Compound & Symmetry & Case & Method & Result & expt. \\
\hline
GaAlN₂ & R3m, no. 160 & under 4 GPa pressure & HSE06 hybrid DFT & calculated smallest direct gap 4.228 eV & - \\
SnGe4Si & Imm2 & at 4.5 GPa & HSE06 hybrid DFT & calculated smallest direct gap 0.679 eV & - \\
Al₄PAs₃ & Pmm2, no. 25 & -4.5% uniaxial deformation along [001] & DFT-LDA & calculated smallest direct gap 0.909 eV & - \\
CdZn₂Te₃ & P3m1, no. 156 & - & DFT (PBEsol) & calculated smallest direct gap 0.822 eV & - \\
RbK₂CuSe₂ & I4/mmm, no. 139 & - & DFT-LDA & calculated smallest direct gap 1.327 eV & - \\
ceria (cerium(IV) oxide) & - & - & revTPSS & calculated smallest direct gap 2.082 eV & smallest direct gap = 3.37 eV (fluorite, powder, diffuse reflectance) \\
RbScSbH & P3m1, no. 156 & - & HSEsol & calculated smallest direct gap 2.439 eV & - \\
cadmium diarsenide & I4₁22, no. 98 & - & M06-HF & calculated smallest direct gap 5.366 eV & - \\
Cd2ZnSSe2 & Imm2 & - & HISS+SOC & calculated smallest direct gap 2.131 eV & - \\
RbAgSe & P4/nmm, no. 129 & - & r2SCAN meta-GGA & calculated smallest direct gap 0.948 eV & - \\
GaAl₂As₂Sb & P3m1, no. 156 & - & sX-LDA & calculated smallest direct gap 0.620 eV; hole mass (harmonic mean over directions) 0.216 m_e & - \\
SrPbNb₂O₈ & C2/m, no. 12 & - & DFT-LDA & calculated smallest direct gap 2.913 eV & - \\
Tl₆MoO₁₂ & R-3, no. 148 & - & HSE06 hybrid DFT & calculated smallest direct gap 1.467 eV & - \\
MgSiPSb & I2₁2₁2₁, no. 24 & - & HSE06 hybrid DFT & calculated smallest direct gap 1.332 eV & - \\
Pt₂SeS & Fmmm, no. 69 & - & HSE06 hybrid DFT & calculated smallest direct gap 1.486 eV & - \\
Zn₅S₃Te₂ & C2, no. 5 & - & HLE16 & calculated smallest direct gap 2.519 eV & - \\
MgZnGe₂As₄ & I-4, no. 82 & - & evGW0@r2SCAN & calculated smallest direct gap 1.360 eV & - \\
CsSrSb & P4/nmm, no. 129 & - & DD-RSH-CAM & calculated smallest direct gap 2.229 eV & - \\
CaGeTe₂ & R-3m, no. 166 & under 2 GPa pressure & DFT-LDA & calculated smallest direct gap 1.426 eV & - \\
In₂Ga₅P₃As₄ & R3m, no. 160 & - & optB88-vdW & calculated smallest direct gap 0.386 eV & - \\
silicon disulfide & Cc, no. 9 & - & HSE06@PBE & calculated smallest direct gap 3.851 eV & - \\
PbGeSe2 & P4/nmm & on the lattice of PbSnSe2 & HSE06 hybrid DFT & calculated smallest direct gap 0.864 eV & - \\
As₄S₃O & P1, no. 1 & ε_biax = +1.5% in the (001) plane & HSE06+D3(BJ) & calculated smallest direct gap 1.122 eV; energy relative to the unstrained cell 2.703 meV/atom; mean in-plane stress, positive in tension 1.356 GPa & - \\
MgCdSTe & Pmm2, no. 25 & (001) biaxial strain, ε_∥ = -4.5%, ε_⊥ = 0 & HSE06 hybrid DFT & calculated smallest direct gap 2.001 eV & - \\